How well do first-principles methods describe C5H4CoNO3P (P21/c)?

Volume
- calculated, r2SCAN+rVV10: 10.51 Å³/atom
- measured: 10.99 Å³/atom (173 K, diffraction)